{"compound": "lithium metaplumbate", "space_group": "C2/c", "method": "DFT-PBE", "mean distance from Pb to its 6 nearest neighbours [Å]": 2.198}
{"compound": "alpha-silicon nitride", "space_group": "P31c", "system": "Al(Si) center (site 1 of 2), 1 out of 12", "method": "PBE0", "theoretical gap between filled and empty levels [eV]": 0.000}
{"compound": "copper scandium selenide CuScSe₂", "space_group": "I4̄2d", "method": "DFT-PBE", "theoretical band gap [eV]": 1.10}
{"compound": "Ag₂Cu₂In₄Ni₅Pd₃", "space_group": "Cm", "method": "DFT-PBEsol", "mean distance from Ni to its 12 nearest neighbours [Å]": 2.711, "mean distance from Pd to its 12 nearest neighbours [Å]": 2.733}
{"compound": "Ru₂Se₃Te", "space_group": "P2₁", "method": "PET-OMat-S (machine-learned potential)", "bulk modulus [GPa]": 131}
{"compound": "CdHgSeTe", "space_group": "R3m", "system": "neutral Te(Se) center, relative to the pure elements, supercell of 28 atoms", "method": "DFT (LDA)", "remark": "doubtful: it includes the strain energy of another functional's geometry", "formation energy [eV]": -0.10}
{"compound": "HfFeSe", "space_group": "F-43m", "system": "(110) surface, 8.1 Å film", "method": "DFT-PBEsol", "remark": "doubtful", "work function [eV]": 3.71}
{"compound": "Ga₂SSb₂SeTe₄", "space_group": "Imm2", "method": "DFT-PBEsol", "volume [Å³ per atom]": 26.1}
{"compound": "Sr3Hf2TaO9", "space_group": "P4/mmm", "system": "Cl substituting for O (site 2 of 4), 1 in 18", "method": "vdW-DF-cx", "remark": "doubtful: the average over energy may be far from the value at the Fermi level itself, and can even change the other way", "density of states within about 0.4 eV of the Fermi level [states/eV per atom]": 0.152}
{"compound": "Ti2TaNi3Ge3", "space_group": "Amm2", "method": "DFT-PBE", "volume [Å³ per atom]": 14.2}
{"compound": "molybdenum indium telluride Mo₃InTe₃", "space_group": "P6₃/m", "system": "Zn(In) center, 1 out of 4", "method": "PET-OMat-S (machine-learned potential)", "substitution energy [eV]": 0.89}
{"compound": "C", "space_group": "R-3m", "system": "sheet, 5 layers", "experimental value": "C (graphene, P63/mmc): work function = 4.6 eV (monolayer)", "method": "DFT (LDA)", "work function [eV]": 4.52}